Calculated properties

Formula	Space group	System	experimental value	Method	Remark	Result
Mn5NiSnGe	Amm2	-1.5% uniaxial strain along [001]	-	r2SCAN	-	calculated electronic band gap 0.00 eV
double perovskite AgK₂SbCl₆	-	-	-	PBEsol	-	average volume per atom 28.7 Å³ per atom
cubic Eu₃Ir₄In₄ intermetallic	I4̄3m, No. 217	-	-	PBE+U	-	maximum site-projected spin moment 6.750 Bohr magnetons
trigonal ordered Sn₀.₂₅Si₀.₇₅C	P3m1, No. 156	+2.25% (0001) biaxial strain, out-of-plane dimension fixed	-	LDA	-	calculated minimum vertical band gap 2.699 eV
hexagonal SrKCO₃F	P6̄m2, No. 187	ε_[0001] = +4.5%, uniaxial	-	PBEsol	-	total energy per atom referenced to zero strain 8.008 meV per atom; axial stress under uniaxial loading (tensile positive) 3.572 GPa
hexagonal tin antimonide	P6/mmm, No. 191	-	-	r2SCAN	-	average DOS within approximately ±0.2 eV of the Fermi level 0.492 states/eV per atom; average band velocity magnitude at E_F 14.01 10⁵ m/s
monoclinic NiPtGeSi	P2₁, No. 4	ε_[100] = -1.5%, uniaxial	-	PBE	-	cell length a 4.872 Å; b 4.623 Å; length of lattice vector c 5.201 Å; density 10.21 g/cm^3; nearest-neighbor distance averaged over all atoms 2.422 Å; distance from nickel to the closest atom in its first coordination shell 2.407 Å
W3Zr5Si6Ge2	Pmm2	-	-	PBEsol	-	average volume per atom 16.8 Å³ per atom
monoclinic ordered InSe₀.₇₅S₀.₂₅	Cm, No. 8	-	-	rev-vdW-DF2	-	E_f -0.51 eV per atom
matlockite (PbFCl)	P4/nmm	at 2 GPa	PbFCl (P4/nmm) at ambient pressure: band gap = 5.2 eV (single crystal, reflection spectroscopy)	GLLB-SC	-	calculated electronic band gap 5.75 eV
tetragonal Pt₂NCl	P4̄m2, No. 115	-	-	LAK	without LO-TO splitting	maximum zone-center phonon frequency (no LO-TO splitting) 703 cm⁻¹
cubic indium trifluoride	Pm3̄m, No. 221	-	InF3 (R-3c): band gap = 8.2 eV	HSEsol	-	calculated minimum vertical band gap 6.338 eV
hexagonal ordered FeGe₀.₅Si₀.₅	P6̄m2, No. 187	-	-	LDA	-	average DOS within approximately ±0.4 eV of the Fermi level 0.871 states/eV per atom; spin polarization around the Fermi energy -56.27 %; maximum site-projected spin moment 1.095 Bohr magnetons
trigonal Zn₅MgSe₃Te₃	P3m1, No. 156	-	-	PBEsol	-	B_0 53 GPa
Bi2Sb2Se3Te3	Pm	-	-	LDA	-	average volume per atom 29.2 Å³ per atom
GaAl2P2Sb	Imm2	-	-	vdW-DF	-	average volume per atom 24.7 Å³ per atom